r2SCAN meta-GGA gives C40 NbSi2 (P6422) (-1.2% biaxial strain in the (0001) plane) a strain normal to the (0001) plane of 0.399 %.
GW (G0W0@PBE) predicts that hexagonal ordered W₀.₅Mo₀.₅Te₂ (P-6m2) has a calculated band gap of 1.06 eV.
r2SCAN meta-GGA predicts that orthorhombic PtNiGe₂ (Pmn2₁) has a volume of 15.0 Å³ per atom.
DFT (PBE) predicts that rhombohedral Si₂CGe (R3m) (ε_biax = -0.8% in the (0001) plane) has a volume of 15.2 Å³ per atom.
DFT (PBEsol) predicts that Hf2Mo2CN (Cmmm) has a density of 11.57 g/cm³, a mean distance to the nearest neighbour of 2.126 Å, a lattice constant a of 6.967 Å, a lattice constant b of 7.613 Å, a lattice constant c of 3.111 Å and a mean distance from the Hf site to its 3 nearest neighbours of 2.218 Å.
r2SCAN meta-GGA predicts that hexagonal HfWN₂ (P-6m2) has a formation energy of -1.01 eV per atom.
In the lab, unstrained MgO (rocksalt, Fm-3m) shows a highest zone-centre phonon of 396 cm⁻¹ (single crystal, 300 K, infrared spectroscopic ellipsometry). DFT (PBE) predicts that wurtzite MgO (sheared by +5.4% between the [1-100] and [0001] axes) (remark: without LO-TO splitting) has a highest zone-center phonon of 524 cm⁻¹.
DFT (PBEsol) predicts that orthorhombic La₂AuCuSe₄ (Pma2) (ε_biax = -1.2% in the (001) plane) has a volume of 23.1 Å³ per atom.
HSE06@PBE gives a freestanding sheet of SnBiSbTe₄ (remark: doubtful) an electron affinity of 4.11 eV.
BLYP predicts that rhombohedral ordered Ta₀.₂₅Nb₀.₇₅Co₂ (R3m) (ε_biax = +3% in the (0001) plane) has a density of states within about 0.4 eV of the Fermi level of 1.576 states/eV per atom.
r2SCAN meta-GGA gives monoclinic Ca₃CoGe₂O₈ (C2/c) a magnetic moment of 0.00 μB per atom.
DFT (PBE) gives Fe4Pd7Cu17 (P4/mmm) a magnetic moment of 0.44 μB per atom.
DFT (PBE) gives tetragonal CrNb₂N₃ (I4/mmm) (remark: not the ground state) a density of states within about 0.2 eV of the Fermi level of 0.475 states/eV per atom, a spin polarisation near the Fermi level of 23.00 % and a largest spin moment on one atom of 2.687 μB.
r2SCAN meta-GGA gives Sr2TiNbO6 (P4/mmm) a volume of 12.6 Å³ per atom.
TPSS gives HfZrO4 (I41/a) an electron effective mass of 0.85 electron masses.
DFT (PBE) gives tetragonal FeNiO₂ (P4/mmm) (ε_biax = -2.25% in the (001) plane) a magnetic moment of 1.50 μB per atom.
r2SCAN meta-GGA gives monoclinic Zr₃Nb₂Cr₃N₈ (Pm) (at the lattice parameters of Ti₃Nb₂Cr₃N₈) a density of states within about 0.4 eV of the Fermi level of 0.268 states/eV per atom, a spin polarisation near the Fermi level of -11.93 % and a largest spin moment on one atom of 2.052 μB.
DFT-LDA gives trigonal TiSnSe₄ (P-3m1) (ε_biax = +1.5% in the (0001) plane) a calculated band gap of 0.00 eV.
PBE+U predicts that orthorhombic Li₂CoVF₇ (Imma) has a largest spin moment on one atom of 2.790 μB.
DFT (PBE) gives monoclinic PtNi₄Zn₅ (C2/m) (remark: doubtful: it includes the strain energy of another functional's geometry) a formation energy of -0.29 eV per atom.
DFT (PBEsol) gives orthorhombic Cd₃PAs (Cmme) a density of states within about 0.2 eV of the Fermi level of 0.177 states/eV per atom.
DFT (PBEsol) gives PdCoSi4 (P4/mmm) (+0.75% biaxial strain in the (001) plane) (remark: without LO-TO splitting) a highest zone-center phonon of 396 cm⁻¹.
HSE06@PBE gives a sheet of SnSb2Te4 (+0.75% biaxial strain in its plane) a calculated smallest direct gap of 1.005 eV.
As measured, unstrained WS2 (3R, R3m) has a smallest direct gap of 2.06 eV (77 K, A exciton transition energy, exciton binding not added). GW (G0W0@PBE) predicts that 3R-WS₂ (R3m) (ε_biax = -2.25% in the (0001) plane) has a calculated smallest direct gap of 2.773 eV.